inverse Heusler CoFe2Ge, (110) in-plane biaxial strain of -2% / r²SCAN+SOC / net magnetization 1.39 μB per atom [lab value: unstrained CoFe2Ge (F-43m): saturation moment per atom 1.35 μB (polycrystal, 5 K, SQUID magnetometry at 5 T)]
hafnium niobium nitride (Hf3Nb4N7) in #12 / vdW-DF-C09 / calculated VBM–CBM gap 0.00 eV
C18H18Br2N2O2 in #2 / LDA / calculated minimum direct band gap 3.208 eV
lead mercury oxide (Pb5HgO6) in #12 / PBEsol / me* 0.18 m_0
magnesium lutetium bismuth oxide (Mg2LuBiO6) in #146 / PBEsol / enthalpy of formation -2.37 eV atom⁻¹
Zr-Ni-Cd compound ZrNi2Cd5 in #139 / SOGGA / mean atomic volume 17.2 Å3/atom
titanium tungsten platinum silicide (TiWPtSi3) in #38 / r²SCAN / electronic density of states near the Fermi level (within about 0.2 eV) 0.538 states/eV per atom
C13H10N4S5 in #5, at p = 1 GPa / r²SCAN+D3(BJ) / lowest Γ-point phonon frequency excluding acoustic modes (imaginary reported as negative) -27.84 cm^-1
potassium gold cadmium telluride (KAuCdTe2) in #13 / N12-SX / calculated minimum direct band gap 2.724 eV
MgSSeZn in #160 / r²SCAN / enthalpy of formation -1.22 eV atom⁻¹
In4NP2Sb in #156 / r²SCAN+rVV10 / electronic density of states near the Fermi level (within about 0.2 eV) 0.113 states/eV per atom
As2OPb4 in #107, cell parameters taken from Ba4As2O / evGW0@r²SCAN / calculated VBM–CBM gap 0.31 eV